crystal	symmetry	case	measured	theory	remark	result
Ag3Co2	#166	-	-	EAM (force field)	-	elastic constant C44 43.10 GPa; Poisson's ratio (Hill average) 0.345; longitudinal speed of sound in a polycrystal 4.588 km/s; transverse speed of sound in a polycrystal 2.231 km/s; elastic Debye temperature 303.7 K
Zn5S2Te3	#160	uniaxial strain ∥ [1-100]: -0.75%	-	PBEsol	-	volume 24 Å³/atom
GeSiO4	#3	uniaxial strain ∥ [001]: -1.5%	-	r2SCAN	-	lattice constant a 5.541 Å; lattice constant b 4.969 Å; lattice constant c 8.463 Å; density 3.521 g/cm³; mean distance to the nearest neighbour 1.651 Å; shortest distance from O to its first shell of neighbours 1.616 Å
SiC	#25	-	-	PBEsol	-	longest distance from Si to its first shell of neighbours 2.463 Å
Ga5P4As	#44	-	-	PBE	-	energy of formation -0.4 eV/atom
ZrGe3O8	#6	-	-	HSE06	-	calculated smallest direct gap 5.236 eV
Ga-I	-	-	volume = 19.59 Å³/atom (diffraction)	PBEsol	-	volume 19 Å³/atom
GeSiN2O	#8	-3.6% biaxial strain parallel to (001)	-	PBE0	-	calculated band gap 6.5 eV
Ti3LiSe6	#164	-	-	SevenNet-l3i5 (machine-learned potential)	doubtful: it includes the strain energy of another functional's geometry	energy of formation -1.2 eV/atom
Ta2WMo2	Fmmm	-0.8% uniaxial strain along [001]	-	PET-OMAD-S (machine-learned potential)	-	volume 16 Å³/atom
HgZr3	#223	-	a = 5.558 Å (β-W type)	PBEsol	-	density 9.347 g/cm³; mean distance to the nearest neighbour 2.843 Å; lattice constant a 5.523 Å; mean distance from the Hg site to its 12 nearest neighbours 3.088 Å
Co2Cu	#164	-	-	EAM (force field)	-	shear modulus (Hill average) 60.82 GPa; Young's modulus (Hill average) 160.8 GPa; elastic constant C11 261.5 GPa; elastic constant C12 111.3 GPa; elastic constant C13 83.99 GPa; elastic constant C33 276.5 GPa
CoNi	P4/mmm	+1.5% biaxial strain in the (001) plane	unstrained CoNi (alloy, Fm-3m): ordered moment = 1.8 μB (for Co, neutron diffuse scattering)	PBEsol	-	density of states within about 0.2 eV of the Fermi level 1.194 states/eV per atom; spin polarisation near the Fermi level -72.92 %; largest spin moment on one atom 1.652 μB; energy relative to the unstrained cell 4.007 meV/atom; mean in-plane stress, positive in tension 4.208 GPa
Ta2LiKO6	#146	-	-	SevenNet-l3i5 (machine-learned potential)	-	volume 16 Å³/atom
MgZnO2	P3m1	+1.6% uniaxial strain along [0001]	-	PBE	-	mean transverse strain -0.469 %
Ru4NbTaTi2	#123	+1% biaxial strain parallel to (001)	-	PET-OMat-S (machine-learned potential)	-	energy relative to the unstrained cell 2.520 meV/atom; mean in-plane stress, positive in tension 2.686 GPa
K2SeBr6	#225	uniaxial strain ∥ [111]: -1%	unstrained K2SeBr6 (K2PtCl6 type, Fm-3m): a = 10.36 Å	r2SCAN	-	lattice constant a 10.47 Å; density 3.681 g/cm³; mean distance to the nearest neighbour 2.823 Å; shortest distance from Br to its first shell of neighbours 2.577 Å; longest distance from Br to its first shell of neighbours 2.577 Å; mean transverse strain 0.230 %
cubic perovskite ZrPbO3	-	-	ZrPbO3 (Pbam): volume = 14.25 Å³/atom (300 K, diffraction)	SevenNet-0 (machine-learned potential)	-	volume 15 Å³/atom
PtNi3Ge4	Pm	-	-	r2SCAN	-	density of states at the Fermi level 0.334 states/eV per atom
EuGeSb2	#156	-	-	PBEsol	doubtful	density of states within about 0.2 eV of the Fermi level 0.949 states/eV per atom; spin polarisation near the Fermi level 26.32 %
Fe3Li3TeO8	#166	+1.6% strain along [0001], no Poisson relaxation	-	PBEsol	doubtful	density of states within about 0.4 eV of the Fermi level 0.396 states/eV per atom; spin polarisation near the Fermi level -87.12 %
InAlGa2N3P	Pm	-3% biaxial strain in the (001) plane	-	r2SCAN	-	volume 14 Å³/atom
YGa3	Pm-3m	-	-	rSCAN	doubtful: it includes the strain energy of another functional's geometry	energy of formation -0.6 eV/atom
SnPbI6	#146	strained +0.75% in shear between [1-100] and [0001]	-	PBE+D3(BJ)	-	energy relative to the unstrained cell 0.040 meV/atom; shear stress 0.042 GPa
Sb	#229	-	Sb (R-3m): volume = 29.99 Å³/atom (78 K, diffraction)	revPBE	-	volume 27 Å³/atom
NiAs-type BiNi	-	-	-	optB88-vdW	-	density of states within about 0.2 eV of the Fermi level 0.671 states/eV per atom; mean Fermi velocity 6.099 10⁵ m/s
NbAs	I41md	-	-	PBE	-	shear modulus (Hill average) 77.59 GPa; Young's modulus (Hill average) 200.2 GPa; elastic constant C11 262.4 GPa; elastic constant C12 131.4 GPa; elastic constant C13 113.5 GPa; elastic constant C33 206.9 GPa
PtCoHfSi2	#67	-	-	LDA	-	density of states within about 0.2 eV of the Fermi level 0.609 states/eV per atom; spin polarisation near the Fermi level 9.41 %; largest spin moment on one atom 0.300 μB
Sn3CdO4	#25	-	-	r2SCAN	doubtful	density of states within about 0.2 eV of the Fermi level 0.044 states/eV per atom
TiCrN2	P4/mmm	-	-	PBEsol	-	density of states within about 0.2 eV of the Fermi level 0.395 states/eV per atom; mean Fermi velocity 4.953 10⁵ m/s; spin polarisation near the Fermi level 2.49 %; largest spin moment on one atom 2.303 μB
NbTaC2	#174	-	-	r2SCAN	-	density 10.11 g/cm³; mean distance to the nearest neighbour 2.161 Å; lattice constant a 5.313 Å; lattice constant c 6.006 Å; mean distance from the C site to its 5 nearest neighbours 2.195 Å
normal spinel Mg2SnO4	Fd-3m	-	-	PBEsol	without LO-TO splitting	top optical phonon 700 cm-1